Computed values

At the LDA level, K2Zn3N2Te [P6/mmm] (at 0.5 GPa) shows a unit cell dimension a of 6.141 Å, a volumetric mass density of 3.821 g cm⁻³, an average nearest-neighbor distance of 2.266 Å, a smallest first-neighbour distance of tellurium of 3.546 Å, a longest Te bond length in the first coordination shell of 3.546 Å and a volume strain εV of -1.451 %.
At the PBE+D3(BJ) level, ordered GaSe0.25S0.75 [No. 156] shows a unit cell dimension a of 3.633 Å, a c of 15.54 Å, a volumetric mass density of 4.244 g cm⁻³ and an average nearest-neighbor distance of 2.375 Å.
According to PBE, Al1 In1 N4 Sc2 [No. 10] (+2.25% strain applied along the [001] axis) has a unit cell dimension a of 5.428 Å, a unit-cell parameter b of 3.167 Å, a c of 5.643 Å, a volumetric mass density of 5.266 g cm⁻³, an average nearest-neighbor distance of 2.211 Å and a smallest first-neighbour distance of scandium of 2.199 Å.
According to PBEsol, ZnGa2Se4 [C2] has a unit cell dimension a of 7.792 Å, a unit-cell parameter b of 10.89 Å, a c of 5.510 Å, a volumetric mass density of 5.229 g cm⁻³ and an average nearest-neighbor distance of 2.435 Å. In the lab, ZnGa2Se4 (defect chalcopyrite, I-4) shows a density of 5.21 g/cm³ (structure assignment uncertain).
According to PBEsol, Ti2S3O [Amm2] (+1.6% uniaxial strain along [010]) has a unit cell dimension a of 3.231 Å, a unit-cell parameter b of 8.378 Å, a c of 7.255 Å, a volumetric mass density of 3.516 g cm⁻³, an average nearest-neighbor distance of 2.166 Å and a smallest first-neighbour distance of oxygen of 1.925 Å.
At the PBEsol level, La3Sc2N5 [C2/m] (at 1.5 GPa) shows a unit cell dimension a of 11.75 Å, a unit-cell parameter b of 3.454 Å, a c of 8.566 Å, a volumetric mass density of 6.330 g cm⁻³, an average nearest-neighbor distance of 2.334 Å and a smallest first-neighbour distance of scandium of 2.213 Å.
According to PBEsol, ordered LiSn0.5Si0.5 [No. 194] (2 GPa) has a unit cell dimension a of 4.650 Å, a c of 8.270 Å, a volumetric mass density of 3.445 g cm⁻³, an average nearest-neighbor distance of 2.711 Å and a Sn-site bond length averaged over the 11 nearest neighbours of 2.879 Å.
According to PBE+D3(BJ), ordered ZrI1.5Br1.5 [No. 6] has a unit cell dimension a of 6.831 Å, a unit-cell parameter b of 6.316 Å, a c of 7.085 Å, a volumetric mass density of 4.934 g cm⁻³, an average nearest-neighbor distance of 2.774 Å and a cell angle beta (conventional cell) of 117.9 degrees.
According to PBEsol, Al1 As1 Ga3 Sb3 [No. 160] (+3% (0001) biaxial strain) has a unit cell dimension a of 4.379 Å, a c of 40.98 Å, a volumetric mass density of 4.951 g cm⁻³, an average nearest-neighbor distance of 2.601 Å, a smallest first-neighbour distance of gallium of 2.473 Å and a longest Ga bond length in the first coordination shell of 2.670 Å.
According to PBEsol, P1 Ta1 [No. 109] has a unit cell dimension a of 3.312 Å, a c of 11.28 Å, a volumetric mass density of 11.38 g cm⁻³ and an average nearest-neighbor distance of 2.511 Å. As measured, P1 Ta1 (I41md) has a = 3.319, c = 11.341 Å (NbAs type) and a density of 11.1 g/cm³ (given as specific gravity).
At the PBE level, GeBiSbS4 [I-4m2] shows a unit cell dimension a of 5.562 Å, a c of 10.94 Å, a volumetric mass density of 5.215 g cm⁻³ and an average nearest-neighbor distance of 2.754 Å.
At the PBEsol level, Cl6 Li2 Na1 Rb1 [No. 25] (1.5 GPa) shows a unit cell dimension a of 4.757 Å, a unit-cell parameter b of 9.978 Å, a c of 4.586 Å, a volumetric mass density of 2.556 g cm⁻³, an average nearest-neighbor distance of 2.562 Å and a smallest first-neighbour distance of rubidium of 3.285 Å.
According to PBEsol, Mg1 O3 Zn2 [No. 164] (+4.5% (0001) biaxial strain) has a unit cell dimension a of 3.147 Å, a c of 7.111 Å, a volumetric mass density of 5.528 g cm⁻³, an average nearest-neighbor distance of 2.163 Å, a smallest first-neighbour distance of zinc of 2.172 Å and a longest Zn bond length in the first coordination shell of 2.182 Å.
At the PBE level, SnSi4C5 [R3m] shows a unit cell dimension a of 3.193 Å, a c of 39.44 Å, a volumetric mass density of 4.164 g cm⁻³ and an average nearest-neighbor distance of 1.912 Å.
At the PBEsol level, a sheet of WMoSe4 (+2.4% uniaxial strain in its plane, at right angles to a shortest lattice vector) shows a unit cell dimension a of 3.255 Å, a unit-cell parameter b of 5.799 Å, an average nearest-neighbor distance of 2.520 Å, a geometric thickness (center to center of the outermost atoms) of 3.314 Å, a smallest first-neighbour distance of tungsten of 2.522 Å and a longest W bond length in the first coordination shell of 2.534 Å.
According to PBEsol, Cd5 Pt5 Sr2 [No. 38] has a unit cell dimension a of 9.176 Å, a unit-cell parameter b of 5.682 Å, a c of 9.446 Å, a volumetric mass density of 11.55 g cm⁻³ and an average nearest-neighbor distance of 2.801 Å.
At the PBE+D3(BJ) level, Fe4STe3 [I4mm] (at 3 GPa) shows a unit cell dimension a of 4.983 Å, a c of 11.82 Å, a volumetric mass density of 7.224 g cm⁻³, an average nearest-neighbor distance of 2.357 Å, a smallest first-neighbour distance of tellurium of 2.538 Å and a longest Te bond length in the first coordination shell of 2.547 Å.
According to PBEsol, orthorhombic MgSiN2 [No. 33] (+1% (010) biaxial strain) has a unit cell dimension a of 5.329 Å, a unit-cell parameter b of 6.416 Å, a c of 5.044 Å, a volumetric mass density of 3.097 g cm⁻³, an average nearest-neighbor distance of 1.832 Å and a smallest first-neighbour distance of magnesium of 2.077 Å. In the lab, MgSiN2 (Pna21) shows a = 5.282, b = 6.459, c = 4.986 Å (293 K, powder XRD, on the paper's own axes). In the lab, unstrained MgSiN2 (Pna21) shows a density of 3.12 g/cm³ (X-ray density, X-ray powder diffraction).
At the r2SCAN level, Ca1 Hf2 O6 Sr1 [No. 121] (-3.6% (001) biaxial strain) shows a unit cell dimension a of 5.469 Å, a c of 8.413 Å, a volumetric mass density of 7.663 g cm⁻³, an average nearest-neighbor distance of 2.135 Å, a smallest first-neighbour distance of hafnium of 2.023 Å and a longest Hf bond length in the first coordination shell of 2.103 Å.
According to LDA, O5 Ta2 [No. 12] (-1% (001) biaxial strain) has a unit cell dimension a of 7.004 Å, a unit-cell parameter b of 7.470 Å, a c of 3.803 Å, a volumetric mass density of 8.057 g cm⁻³, an average nearest-neighbor distance of 1.905 Å and a smallest first-neighbour distance of tantalum of 1.884 Å. Experimentally, unstrained O5 Ta2 (α, tetragonal) has a density of 8.53 g/cm³ (X-ray).
At the PBE level, Al1 As2 In3 P2 [No. 160] (+0.75% strain applied along the [1-100] axis) shows a unit cell dimension a of 4.233 Å, a c of 41.24 Å, a volumetric mass density of 4.562 g cm⁻³, an average nearest-neighbor distance of 2.548 Å, a smallest first-neighbour distance of indium of 2.573 Å and a longest In bond length in the first coordination shell of 2.685 Å.
According to PBE, SiSn [Pmma] (-0.75% biaxial strain in the (001) plane) has a unit cell dimension a of 4.179 Å, a unit-cell parameter b of 4.268 Å, a c of 6.160 Å, a volumetric mass density of 4.437 g cm⁻³, an average nearest-neighbor distance of 2.533 Å and a smallest first-neighbour distance of tin of 2.618 Å.
According to r2SCAN, Ba1 N2 [No. 15] (-1.2% strain applied along the [100] axis) has a unit cell dimension a of 7.079 Å, a unit-cell parameter b of 4.427 Å, a c of 7.293 Å, a volumetric mass density of 4.973 g cm⁻³, an average nearest-neighbor distance of 1.694 Å and a smallest first-neighbour distance of barium of 2.646 Å. In the lab, Ba1 N2 (C2/c) shows a = 7.175, b = 4.396, c = 7.239 Å (powder neutron diffraction, on the paper's own axes).
According to PBE+U, Ca2 Co3 F14 Sr2 [No. 189] has a unit cell dimension a of 6.938 Å and a c of 6.809 Å.